Simulation summary

Within HISS+SOC, Ru5Ni (P-6m2) is found to have a theoretical band-gap energy of 0.0 eV. Within DD-r²SCANH, MgSiP2 (Cm) is found to have a theoretical band-gap energy of 1.2 eV. When MgSiP2 (chalcopyrite, I-42d) is measured, the band gap is 2.34 eV (UV-vis-NIR transmittance). Within r²SCAN+D3(BJ)-ATM, K2HSI (P21/m) is found to have a theoretical band-gap energy of 4.2 eV. ZnCdSSe (Cm) ((001) plane strained biaxially by +1%) was studied in HSE06 hybrid DFT, where its theoretical band-gap energy equals 2.1 eV. As measured, Cd0.5Zn0.5S0.5Se0.5 (wurtzite, P63mc) has a band gap of 2.43 eV (film, 300 K, optical transmission). Within HSE06 hybrid DFT, RbLi2As (Fm-3m) is found to have a theoretical band-gap energy of 2.1 eV. Within revPBE0+SOC, In2Ga2TeSeS2 (Cm) is found to have a theoretical band-gap energy of 2.1 eV. Within HSE06 hybrid DFT, Na2Be2PAs (P-6m2) is found to have a theoretical band-gap energy of 1.9 eV. BaAg2ZnSn (Imm2) was studied in HSE06 hybrid DFT, where its theoretical band-gap energy equals 0.0 eV. B7P2As3Sb2 (R3m) ((11-20) plane strained biaxially by +3.6%) was studied in CAM-B3LYP, where its theoretical band-gap energy equals 3.5 eV. Within vdW-DF-cx, GeSn2 (P3m1) (uniaxial ε_[0001] = +4.5%, ε_⊥ = 0) is found to have a theoretical band-gap energy of 0.0 eV. Within mBEEF, Zr3MoSi2 (Cmmm) is found to have a theoretical band-gap energy of 0.0 eV. Within SG4, Cs2TiSe3 (Cmcm) ((010) plane strained biaxially by +2%) is found to have a theoretical band-gap energy of 0.9 eV. Si4GeSn3 (Pmm2) (under an applied pressure of 0.5 GPa) was studied in rev-vdW-DF2, where its theoretical band-gap energy equals 0.0 eV. AgHg2Cu3 (P-3m1) was studied in HSE06 hybrid DFT, where its theoretical band-gap energy equals 0.0 eV. In3AlS6 (Cm) (at 2 GPa) was studied in DD-RSH-CAM, where its theoretical band-gap energy equals 1.9 eV. Mg3Cu2ZnSi2 (P3m1) was studied in r²SCAN+rVV10, where its theoretical band-gap energy equals 0.0 eV. Within PBEsol+DMFT, NiAg2Zn3 (P4/mmm) is found to have a theoretical band-gap energy of 0.0 eV. Within r2SCAN meta-GGA, Nb2B3 (Imm2) (fixed W2B3 cell) is found to have a theoretical band-gap energy of 0.0 eV. AlPbO3 (P-31m) was studied in HSE06 hybrid DFT, where its theoretical band-gap energy equals 1.2 eV. Na3In2GaO6 (P-31m) (uniaxially strained by +2% along [0001]) was studied in optB88-vdW, where its theoretical band-gap energy equals 2.1 eV. Within GW (G0W0 from r²SCAN), Rb2HCl (P4/mmm) is found to have a theoretical band-gap energy of 5.9 eV. Cs2Pb2BrCl5 (Cm) was studied in GW (G0W0 from HSE06), where its theoretical band-gap energy equals 5.2 eV. CsMgSbBr6 (P312) (under an applied pressure of 3 GPa) was studied in HISS, where its theoretical band-gap energy equals 3.6 eV. Y3NiAl3Ge2 (P-62m) was studied in PBEsol+DMFT, where its theoretical band-gap energy equals 0.0 eV. Within B3PW91, In2Si2S3O3 (P1) (uniaxially strained by -1% along [001]) is found to have a theoretical band-gap energy of 3.0 eV. Pd2NiSn4 (R-3m) was studied in HSE06 hybrid DFT, where its theoretical band-gap energy equals 0.0 eV. Within r²SCAN+D4, AgBi2AsS2 (I-4m2) (under an applied pressure of 1 GPa) is found to have a theoretical band-gap energy of 0.0 eV. Y2ScInN4 (Cmmm) (at 4 GPa) was studied in mBJ, where its theoretical band-gap energy equals 1.8 eV. Within HSE06 hybrid DFT, CaIrRuGe2 (I-4m2) is found to have a theoretical band-gap energy of 0.0 eV. CsLiS (P-6m2) was studied in HSE06 hybrid DFT, where its theoretical band-gap energy equals 3.3 eV. Ba2Co2Zn (R-3m) was studied in r²SCAN+rVV10, where its theoretical band-gap energy equals 0.0 eV. Within revPBE0, polar orthorhombic ZrO2 is found to have a theoretical band-gap energy of 6.3 eV. When ZrO2 (phase not stated) is measured, the band gap is 5.8 eV.